Computed values

tetragonal indium(III) phosphide (space group P42/mnm); PET-MAD-S 1.6 (machine-learned potential); V/N 27.1 Å³/atom; vs experiment: InP (F-43m): volume = 25.41 Å³/atom (diffraction)
rhombohedral VIn2MgO6 (space group R3), neutral v_Mg defect, 40-atom supercell, elemental reference states; PBEsol (remark: doubtful: the cell isn't fully relaxed); E_form 4.19 eV
trigonal Al3Cu4Ag (space group P3m1); HSE06 (remark: doubtful: it includes the strain energy of another functional's geometry); E_f 0.00 eV/atom
tetragonal PdRhLaSi2 (space group I-4m2), neutral Si_i defect, 25-atom supercell, elemental reference states; r²SCAN+SOC (remark: doubtful: it includes the strain energy of another functional's geometry); E_form 2.46 eV